Computed values

[MS2] Al2RuPd in Fm-3m, cubic: calculated E_g = 0.00 eV
[HSE06] calcium scandium oxide in P2_1/m, monoclinic: calculated E_g = 5.67 eV
[AM05] cadmium metatantalate in C2/m, monoclinic: calculated E_g = 3.72 eV
[HSE06] VFe3 in Pm-3m, cubic, -0.5% uniaxial strain along [111] (remark: doubtful): calculated E_g = 0.00 eV
[LDA] CsLaIn2I6 in R3, rhombohedral, -0.8% biaxial strain in the (0001) plane: calculated E_g = 1.81 eV
[HSE06+D3(BJ)] C5H3ClN2O2 in P1, triclinic: calculated E_g = 3.81 eV
[HSE06] SrSnP in P4/nmm, tetragonal: calculated E_g = 0.00 eV; vs expt.: band gap 0 eV (a metal, no gap)
[HSE06] PtRhB2 in F222: calculated E_g = 0.00 eV